When BaCaTiNbO6 (P4mm) (at 10 GPa) is calculated with PET-MAD-S 1.6 (machine-learned potential), the cell volume per atom is 12 Å³/atom.

We ran MACE-MPA-0 (machine-learned potential) on AlInS3 (R-3c, No. 167) and found that its cell volume per atom is 20 Å³/atom.

When Zr3CN (R3c, No. 161) (+2% (10-10) biaxial strain) is calculated with DFT (LDA), the cell volume per atom is 15 Å³/atom.

When Lu2FeCoC2 (Pmmm) is calculated with PET-OMat-S (machine-learned potential), the cell volume per atom is 14 Å³/atom.

When ordered Na0.5Li0.5Cl0.5I0.5 (R3m, No. 160) (under 1 GPa pressure) is calculated with DFT (LDA), the cell volume per atom is 22 Å³/atom.

We ran PBE+U on VCoLa2O6 (P2_1/c, No. 14) and found that its cell volume per atom is 12 Å³/atom.

We ran PBE+D3(BJ) on ReMoS2Se2 (P-6m2, No. 187) (+0.5% [1-100] uniaxial strain) and found that its cell volume per atom is 18 Å³/atom.

We ran DFT-PBEsol on Ba2TiSnO6 (Amm2) (+1.6% uniaxial strain along [001]) and found that its cell volume per atom is 14 Å³/atom.

When ordered Hf0.5Ti0.5C (C2/m, No. 12) is calculated with DFT-r2SCAN, the cell volume per atom is 11 Å³/atom.

We ran DFT-PBE on siderite (FeCO3) (R-3c) (-1.6% biaxial strain in the (0001) plane) and found that its cell volume per atom is 10 Å³/atom. Experimentally, unstrained FeCO3 (R-3c) has a volume of 9.75 Å³/atom (diffraction).

When Ga5CoTi (P4/mmm, No. 123) is calculated with DFT-PBE, the cell volume per atom is 16 Å³/atom.

When Al10TiNb (R-3, No. 148) is calculated with DFT-r2SCAN, the cell volume per atom is 16 Å³/atom.

When SnMoSe2Te2 (P-6m2) is calculated with PBE+rVV10L, the cell volume per atom is 25 Å³/atom.

We ran PET-MAD-S 1.6 (machine-learned potential) on GeSi2N4 (Pm, No. 6) (-0.8% [100] uniaxial strain) and found that its cell volume per atom is 11 Å³/atom.

When antifluorite lithium telluride (Fm-3m, No. 225) is calculated with r2SCAN+D3(BJ), the cell volume per atom is 23 Å³/atom. In the lab, it shows a volume of 22.93 Å³/atom (diffraction).

We ran CHGNet 0.3.0 (machine-learned potential) on ordered Hf0.5Zr0.5N (C2/m, No. 12) (-2.4% [010] uniaxial strain) and found that its cell volume per atom is 12 Å³/atom.